Computed values

| compound | space group | case | method | result | experimental value |
|---|---|---|---|---|---|
| GeSnTe$_3$ | No. 162 | - | r2SCAN+rVV10 | unit cell dimension a 7.165 Å; lattice parameter c 7.163 Å; crystal density 5.987 g/cm^3; mean NN distance 2.655 Å; shortest Sn–neighbor distance in the first coordination shell 3.089 Å; longest Sn–X distance (X = first-shell neighbor) 3.089 Å | - |
| GeSi$_5$ | No. 13 | (001)-plane biaxial strain: +1% | HSE06 | unit cell dimension a 5.530 Å; b-axis lattice constant 5.530 Å; lattice parameter c 8.609 Å; crystal density 2.838 g/cm^3; mean NN distance 2.373 Å; shortest Ge–neighbor distance in the first coordination shell 2.405 Å | - |
| chalcopyrite CdGeP$_2$ | - | I-42d atomic arrangement | PBEsol | unit cell dimension a 5.716 Å; lattice parameter c 10.84 Å; crystal density 4.632 g/cm^3; mean NN distance 2.386 Å | CdGeP2 (chalcopyrite, I-42d): a = 5.768 Å (298 K), density = 4.48 g/cm³ |
| Cd$_2$Pb$_3$S$_6$Sn | No. 156 | - | PBEsol | unit cell dimension a 4.037 Å; lattice parameter c 19.78 Å; crystal density 6.883 g/cm^3; mean NN distance 2.839 Å | - |
| PbSnS2 | Amm2 | - | r2SCAN+rVV10 | unit cell dimension a 4.147 Å; b-axis lattice constant 4.101 Å; lattice parameter c 11.65 Å; crystal density 6.539 g/cm^3; mean NN distance 2.635 Å; shortest S–neighbor distance in the first coordination shell 2.524 Å | PbSnS2 (teallite, Pnma): density = 6.36 g/cm³ (measured specific gravity) |
| Al$_6$AsN$_2$P$_3$ | No. 156 | - | r2SCAN | unit cell dimension a 3.636 Å; lattice parameter c 17.99 Å; crystal density 2.883 g/cm^3; mean NN distance 2.133 Å; shortest P–neighbor distance in the first coordination shell 2.282 Å; longest P–X distance (X = first-shell neighbor) 2.365 Å | - |
| Ga2SiSe | Fdd2 | - | r2SCAN | unit cell dimension a 8.031 Å; b-axis lattice constant 8.033 Å; lattice parameter c 11.47 Å; crystal density 4.424 g/cm^3; mean NN distance 2.426 Å | - |
| CHN | I4mm | at 2 GPa | HSE06+D3 | unit cell dimension a 4.043 Å; lattice parameter c 4.190 Å; crystal density 1.310 g/cm^3; mean NN distance 1.105 Å | - |
| EuCuSF | P4/nmm | +1% uniaxial strain along [001] | PBEsol | unit cell dimension a 3.822 Å; lattice parameter c 8.551 Å; crystal density 7.086 g/cm^3; mean NN distance 2.417 Å; shortest S–neighbor distance in the first coordination shell 2.388 Å; longest S–X distance (X = first-shell neighbor) 2.388 Å | unstrained EuCuSF (P4/nmm): a = 3.949, c = 8.642 Å (diffraction) |
| C$_4$H$_8$N$_2$O$_2$Se | No. 2 | [010] axis strained uniaxially by -1.5% | HSE06+D3 | unit cell dimension a 5.959 Å; b-axis lattice constant 7.024 Å; lattice parameter c 8.648 Å; crystal density 1.936 g/cm^3; mean NN distance 1.168 Å; shortest Se–neighbor distance in the first coordination shell 1.889 Å | - |
| YScNb3C4 | Cm | -1.2% biaxial strain in the (001) plane | r2SCAN | unit cell dimension a 10.54 Å; b-axis lattice constant 3.170 Å; lattice parameter c 8.121 Å; crystal density 6.368 g/cm^3; mean NN distance 2.189 Å; shortest Sc–neighbor distance in the first coordination shell 2.228 Å | - |
| Co$_{10}$CuNi | No. 8 | - | PBEsol | unit cell dimension a 4.904 Å; b-axis lattice constant 7.948 Å; lattice parameter c 6.520 Å; crystal density 9.468 g/cm^3; mean NN distance 2.429 Å; lattice angle β of the conventional cell 100.9 deg | - |